DFT results

rhombohedral DyInO$_3$ (space group R$\bar{3}$, no. 148), temperature: 300; Boltzmann equation in r2SCAN; mean lattice thermal conductivity at 300 K by the Boltzmann equation in r2SCAN: 9.71 W/(m K); lattice thermal conductivity in r2SCAN at 300 K in the worst direction: 9.30 W/(m K); ratio of the best direction's lattice thermal conductivity to the worst's at 300 K by the Boltzmann equation in r2SCAN: 1.07; mean width of the phonons, as a share of their frequency, at 300 K by the Boltzmann equation in r2SCAN: 2.10 %; share of the lattice thermal conductivity that is tunnelling between modes at 300 K by the Boltzmann equation in r2SCAN: 3.00 %
tetragonal As$_4$BrRb$_3$Zn$_4$ (space group P4/mmm, no. 123); PBEsol; formation energy: -0.54 eV per atom
tetragonal Be$_7$Cd$_2$Te$_{10}$Zn (space group P$\bar{4}$m2, no. 115); HSE06; calculated band gap: 2.30 eV
tetragonal Se$_2$Si (space group I$\bar{4}$, no. 82); HSE06; volume: 45.9 Å³ per atom; vs lab value: Se2Si (Ibam): volume = 28.25 Å³/atom (diffraction)
monoclinic CuFeLiS$_4$Sn(210) surface (space group Pc, no. 7); r2SCAN (remark: may be polar); surface energy: 0.45 J/m²
zincblende AlSb, temperature: 300; Boltzmann equation in r2SCAN+rVV10; mean lattice thermal conductivity at 300 K by the Boltzmann equation in r2SCAN: 56.25 W/(m K); lattice thermal conductivity in its worst direction at 300 K by the Boltzmann equation in r2SCAN: 56.25 W/(m K); ratio of the best direction's lattice thermal conductivity to the worst's at 300 K by the Boltzmann equation in r2SCAN: 1.00; mean width of the phonons, as a share of their frequency, in r2SCAN with dispersion forces at 300 K: 0.2 %; share of the lattice thermal conductivity that is tunnelling between modes at 300 K by the Boltzmann equation in r2SCAN: 0.57 %; vs lab value: thermal conductivity = 60 W/(m K) (298 K, undoped)
cubic AsS$_3$Tl$_3$(221) surface (space group P2$_1$3, no. 198); r2SCAN+rVV10; surface energy: 0.36 J/m²
MgNiMnF6 (space group Pmn21), temperature: 300; r2SCAN+U; share of the heat-carrying phonons' scattering that is by four-phonon collisions at 300 K by the Boltzmann equation in r2SCAN+U: 10.6 %; free path beyond which half of the heat is carried at 300 K by the Boltzmann equation in r2SCAN+U: 19.1 nm
cubic In$_3$S$_4$ (space group I$\bar{4}$3d, no. 220); r2SCAN; magnetic moment: 0.00 μB per atom
tetragonal LaN (space group I4mm, no. 107); r2SCAN; density: 6.75 g/cm³; cohesive energy: 5.89 eV/atom; vs lab value: LaN (Fm-3m): cohesive energy = 1205 kJ/mol, or 6.244 eV per atom (heats of formation); LaN (cubic, Fm-3m): density = 6.85 g/cm³ (theoretical density)
trigonal Br$_6$ErMgRb (space group P312, no. 149); r2SCAN+rVV10; bulk modulus: 11 GPa
brannerite-type CdO$_6$V$_2$; r2SCAN+U with the gap of HSE06, with independent particles; film's extinction coefficient k at 193 nm: 1.12; film's refractive index n at 193 nm: 2.16
orthorhombic B$_2$FeNi (space group Pmc2$_1$, no. 26); revTPSS; density: 7.37 g/cm³; states at Fermi level: 0.06 per eV per atom
trigonal Li$_6$Mo$_{11}$N$_{22}$Zn$_5$ (space group P3m1, no. 156); r2SCAN+rVV10; width of the clear window above the lowest plasmon: 0.00 eV; width of the hyperbolic range of photon energy: 0.61 eV; chroma C*: 4; lightness L*: 65; redness a*: -2; yellowness b*: -4
τ-MnAl (space group P4/mmm), (201) surface; r2SCAN; surface energy: 1.79 J/m²
rhombohedral Li$_2$MgSe$_2$ (space group R3m, no. 160); a fit to the RPA's screening (on r2SCAN's bands); inverse range of the screening: 1.15 Å⁻¹
cubic As$_2$BaCe (space group Fd$\bar{3}$m, no. 227); r2SCAN+rVV10; shear modulus: 32 GPa; Young's modulus: 82 GPa
monoclinic CoLaO$_3$ (space group C2/c, no. 15); r2SCAN+U; formation energy: -2.54 eV per atom; vs lab value: CoLaO3 (R-3c): formation enthalpy = -1232 kJ/mol (powder, 298.15 K, acid solution calorimetry)
ZnSiN2 (space group I-42d), (110) surface; r2SCAN; surface energy: 2.32 J/m²
cubic ordered CaIn$_{0.5}$Ga$_{0.5}$ (space group Fm$\bar{3}$m, no. 225); PBEsol; bulk modulus: 40 GPa
monoclinic Mg$_4$N$_9$Ti$_5$(10$\bar{3}$) surface (space group C2/m, no. 12); r2SCAN; work function: 3.04 eV
monoclinic Ag$_2$FeMn$_3$Ni$_4$O$_{24}$P$_6$ (space group C2, no. 5); r2SCAN+U (remark: the magnetic order is undecided); magnetic moment: 0.23 μB per atom
monoclinic AuS$_2$Sb (space group P2$_1$/c, no. 14); HSE06; calculated least direct gap: 2.39 eV; calculated band gap with spin-orbit coupling: 2.13 eV
TlPb6BiNiSi6O21 (space group R32); r2SCAN; volume: 14.7 Å³ per atom
tetragonal KNa$_2$O$_4$P (space group P$\bar{4}$2$_1$c, no. 114); r2SCAN, for one domain at 0 K; size of the longitudinal piezoelectric coefficient d along c: 0.0 pC/N
monoclinic S$_2$SeTeW$_2$ (space group Cm, no. 8); r2SCAN+rVV10; magnetic moment: 0.00 μB per atom
triclinic BrO$_4$ThV (space group P$\bar{1}$, no. 2); r2SCAN+rVV10; calculated least direct gap: 2.24 eV
rhombohedral ordered Mg$_{0.8}$Zn$_{0.2}$S (space group R3m, no. 160); HSE06; volume: 22.2 Å³ per atom
HgAl2SnP4 (space group I-4), temperature: 300, grain: 50; Boltzmann equation in the hybrid HSE06; mean lattice thermal conductivity at 300 K by the Boltzmann equation in HSE06: 9.48 W/(m K); lattice thermal conductivity in its worst direction at 300 K by the Boltzmann equation in HSE06: 8.82 W/(m K); ratio of the best direction's lattice thermal conductivity to the worst's at 300 K by the Boltzmann equation in HSE06: 1.11; mean width of the phonons, as a share of their frequency, at 300 K by the Boltzmann equation in HSE06: 0.70 %; share of the lattice thermal conductivity that is tunnelling between modes at 300 K by the Boltzmann equation in HSE06: 0.60 %; mean lattice thermal conductivity in HSE06 at 300 K in grains of 50 nm: 2.6 W/(m K)
rhombohedral SeTi (space group R$\bar{3}$m, no. 166); r2SCAN; formation energy: -1.24 eV per atom; vs lab value: SeTi (phase not stated): formation enthalpy = -222 kJ/mol (298.15 K, provisional value, uncertainty 42 kJ/mol, phase homogeneity range uncertain, calorimetry)
C49 Si$_2$Ti (space group Cmcm, no. 63), spin-orbit: if heavy; isotropic Eliashberg theory in r2SCAN; superconducting temperature by isotropic Eliashberg theory: 0.0 K
hexagonal Al$_3$Cu$_2$Dy (space group P6/mmm, no. 191); r2SCAN (remark: 4f moments left out); magnetic moment: 0.00 μB per atom